Computed values

According to HSE06+D3(BJ), SbPOCl8 (space group Pnma) (at 1.5 GPa) has a volume of 23.5 Å3/atom. In the lab, SbPOCl8 (Pnma) at ambient pressure shows a volume of 26.86 Å³/atom (diffraction).

According to LDA+U, Sr₂CoZnO₂Se₂ (space group P3m1) has a volume of 19.1 Å3/atom.

According to PET-MAD-S 1.6 (machine-learned potential), ordered Hg₀.₂₅Zn₀.₇₅S₀.₂₅Te₀.₇₅ (space group R3m) (+1.5% biaxial strain in the (0001) plane) has a volume of 28.4 Å3/atom.

At the r2SCAN+rVV10 level, PdPtSe₂O₆ (space group P-1) shows a volume of 14.9 Å3/atom.

At the rVV10 level, C₆H₂₂Br₄N₂Sn (space group P-1) (at 1 GPa) shows a volume of 10.8 Å3/atom.

According to PET-OMAD-S (machine-learned potential), CdMg5Te6 (space group P3m1) has a volume of 33.5 Å3/atom.

At the EAM (force field) level, MoPt₄Ni₃ (space group I4/mmm) (at 6 GPa) shows a volume of 13.0 Å3/atom.

At the DFT-PBEsol level, VNbTaO₆ (space group P4₂nm) (spins alternating (001) planes) shows a volume of 11.2 Å3/atom.